Computed values

Formula	Symmetry	Theory	Calculated E_g [eV]	lab value
Chevrel Mo6LiS8	-	r²SCAN	0.0	band gap 0 eV (a metal, no gap)
Ba3GeO5	I4/mcm, no. 140	HSE	4.6	-
Sc4In2O9	P-3c1	an optimally tuned hybrid with spin-orbit coupling	6.0	-
AlBeH5	P2_1, no. 4	HSE	4.8	-
Cu2SnBr6	P21/c	HSE	1.2	-
InHg2AgS4	Cm, no. 8	HSE06+D3	0.7	-
Be3N2	P63/mmc	r2SCAN+rVV10	4.0	Be3N2 (Ia-3): band gap 3.8 eV (film, ellipsometry)
LuGdI6	R3, no. 146	HSE	3.6	-
Na2MgGeO4	Pc	HSE	5.1	-
Pb15Zr16TiO48	P1	HSE	1.5	-
Y2Na2B2TeO10	P2_1/c, no. 14	HSE	5.1	-
InBiTe	Pnma, no. 62	HSE06 with spin-orbit coupling	0.5	-